Calculated properties

When Hf5Zn2Ga (I4/mmm) is calculated with r²SCAN+rVV10, the mean atomic volume is 18.6 Å3/atom.
When the (10-10) surface of Fe3Al2Ge (P63/mmc) (4.2 Å film) is calculated with DFT-LDA, the total magnetic moment per atom is 1.23 μB/atom.
We ran r2SCAN meta-GGA on Ti3VC3 (Cmcm) and found that its unit-cell edge length a is 8.276 angstrom, its b is 8.651 angstrom and its lattice constant c is 4.354 angstrom.
We ran r²SCAN+D3(BJ) on AsP5Te6 (No. 8) (remark: doubtful: the cells may differ in a second way, such as a distortion that only some of them made, so their differences needn't come from the stated change) and found that its average DOS within approximately ±0.4 eV of the Fermi level is 0.220 states/eV per atom.
We ran SCAN on InGaAlAs3 (No. 156) and found that its electron effective mass is 0.04 m_e.
When MgIn8(001) (No. 139) (d_slab = 4.9 Å) is calculated with BEEF-vdW, the computed VBM–CBM gap is 0.00 eV.
We ran r2SCAN meta-GGA on a neutral Pt-on-Rh antisite in RhPt (I41/amd) (32-atom cell) and found that its average DOS within approximately ±0.4 eV of the Fermi level is 1.534 states/eV per atom.
We ran HISS on an atomically thin sheet of SnB2O3F2 (No. 157) (1 monolayer) and found that its computed VBM–CBM gap is 5.58 eV. In experiments on bulk SnB2O3F2 (P31m), the band gap is 5.1 eV (powder, UV-vis reflectance).
We ran DFT (PBEsol) on YZr3C2S2(11-20) (No. 156) (d_slab = 8.6 Å) and found that its average DOS within approximately ±0.2 eV of the Fermi level is 0.440 states/eV per atom.
We ran HSE06 hybrid DFT on TiFeSi(010) (No. 62) (d_slab = 3.9 Å) and found that its computed VBM–CBM gap is 0.00 eV.
We ran DFT (PBEsol) on the (110) facet of cadmium germanium nitride (CdGeN2) (No. 122) (d_slab = 6.9 Å) and found that its CBM depth below vacuum is 4.66 eV.
When SnGe5Si8 (No. 44) is calculated with GFN1-xTB (tight binding), the computed ε(lowest unoccupied) − ε(highest occupied) is 0.084 eV.
We ran HSE06 hybrid DFT on Y4ZnAl3(110) (No. 123) (d_slab = 7.5 Å) and found that its electron work function is 3.70 eV.
When the point defect Si_P (site 2 of 3) in In5GaP6 (No. 1) (1/18 substitution) is calculated with r²SCAN+SOC, the substitution energy E_sub is 1.93 eV.
When the point defect Co_Pd in TaPd2 (No. 71) (1/18 substitution) is calculated with DFT (PBEsol), the average DOS within approximately ±0.4 eV of the Fermi level is 0.620 states/eV per atom.
We ran optB88-vdW on YRuO4(001) (No. 14) (d_slab = 7.2 Å) and found that its electron work function is 4.65 eV.
We ran r2SCAN meta-GGA on KRb3AuBr2Cl (No. 6) and found that its incompressibility is 14 GPa.
When In3Bi3Te2Se4 (No. 1) is calculated with optB88-vdW (remark: doubtful: the gap is so narrow that the bands may be inverted), the electron effective mass is 0.14 m_e.
When the neutral point defect Zn_Ge in ZnSnGe2O7 (No. 5) (supercell size: 33 atoms, reference: pure elements) is calculated with r²SCAN+D3(BJ), the E_f is 5.04 eV.
When a sheet of AuHS (Aem2) (2 layers) is calculated with rVV10, the CBM depth below vacuum is 3.04 eV.
We ran DFT (PBEsol) on Sr2UCu2S5(010) (No. 12) (d_slab = 7.8 Å) and found that its CBM depth below vacuum is 3.76 eV.
We ran DFT (PBEsol) on Cs4AlGa3H8 (No. 8) and found that its hole effective mass mh* harmonically averaged over directions is 0.252 m_e and its enthalpy of mixing ΔH_mix from the Cmcm end members CsAlH2 and CsGaH2 is -2.866 meV atom⁻¹.
We ran DFT (PBEsol) on the neutral point defect O_i in WCr4 (No. 87) (25-atom supercell) and found that its average DOS within approximately ±0.4 eV of the Fermi level is 0.873 states/eV per atom.
We ran r2SCAN meta-GGA on the point defect F_O (1-fold site) in SrFeCr2O8 (No. 147) (1/24 substitution) and found that its average DOS within approximately ±0.4 eV of the Fermi level is 0.225 states/eV per atom, its spin polarization near EF is -55.34 %, its net spin magnetic moment per cell is 15 μB and its max. atomic spin moment ms is 3.775 μB.